Computed values

DFT-r2SCAN predicts that the neutral V$_{\mathrm{Ru}}$ defect in RuWO$_5$ (space group Amm2) (28-site supercell) has a DOS within ~0.4 eV of E$_F$ of 0.235 states/eV per atom.

DFT-PBEsol gives a neutral vanadium-on-Ru antisite defect in VRu$_4$Ge$_3$ (space group I4/mmm) (32-site supercell) a DOS within ~0.4 eV of E$_F$ of 0.518 states/eV per atom, a degree of spin polarisation around E$_F$ of 20.43 %, a net spin magnetization integrated over the cell of 0.852 μ_B and a maximum site-projected spin moment of 0.488 μ_B.

SOGGA gives the Y$_{\mathrm{La}}$ defect in La$_2$Rh$_2$In (space group P4/mbm) (1 in every 12 substituted) a DOS within ~0.4 eV of E$_F$ of 0.671 states/eV per atom.

DFT (LDA) predicts that the O$_{\mathrm{C}}$ defect (site 3 of 7) in V$_2$Ta$_3$Nb$_2$C$_7$ (space group R3m) (dopant: O, 14.3%) has a DOS within ~0.4 eV of E$_F$ of 0.486 states/eV per atom.

DFT-HSE06 predicts that the Zr$_{\mathrm{Ca}}$ defect in Ca$_2$Rh$_4$NiB$_4$ (space group Fmmm) (1 in every 8 substituted) has a DOS within ~0.4 eV of E$_F$ of 0.166 states/eV per atom.

DFT-PBEsol predicts that Al substituting for Ga in La2GaTe (space group Cmcm) (1 in 8) has a DOS within ~0.4 eV of E$_F$ of 0.834 states/eV per atom.

DFT-r2SCAN gives the neutral Cu$_{\mathrm{Hf}}$ defect in HfCuAl$_2$ (space group P4/mmm) (32-site supercell) a DOS within ~0.4 eV of E$_F$ of 0.359 states/eV per atom.

DFT-r2SCAN gives Sr$_2$In$_7$Ge (space group P$\bar{4}$m2) a DOS within ~0.4 eV of E$_F$ of 0.298 states/eV per atom.

vdW-DF3-opt2 predicts that substitutional bismuth on the iridium site in A15 IrNb3 (1 in every 8 substituted) has a DOS within ~0.4 eV of E$_F$ of 0.845 states/eV per atom.

PBEsol+SOC predicts that Sc$_2$TeSe (space group P4/mmm) has a DOS within ~0.4 eV of E$_F$ of 0.757 states/eV per atom.

rev-vdW-DF2 predicts that Te substituting for Se in La5CSe4 (space group I4) (1 in 12) has a DOS within ~0.4 eV of E$_F$ of 0.438 states/eV per atom.

DFT-HSE06 gives the C$_{\mathrm{N}}$ defect in CsBiN (space group C2/m) (1 in every 8 substituted) a DOS within ~0.4 eV of E$_F$ of 0.337 states/eV per atom.

MS-PBEl predicts that HfAuZn$_4$ (space group P6/mmm) has a DOS within ~0.4 eV of E$_F$ of 0.348 states/eV per atom.

AM05 gives L12 Ni3Fe (space group Pm-3m) a DOS within ~0.4 eV of E$_F$ of 0.899 states/eV per atom, a degree of spin polarisation around E$_F$ of -60.92 % and a maximum site-projected spin moment of 2.834 μ_B. In the lab, it shows an ordered moment of 2.97 μB (for Fe, neutron diffraction).

DFT-PBEsol predicts that Tl substituting for Al in CaZn4Al2 (space group I4/mmm) (1 in 8) has a DOS within ~0.4 eV of E$_F$ of 0.379 states/eV per atom.

r²SCAN+rVV10 gives the neutral V$_{\mathrm{W}}$ defect in D022 WNi$_3$ (36-site supercell) a DOS within ~0.4 eV of E$_F$ of 0.596 states/eV per atom.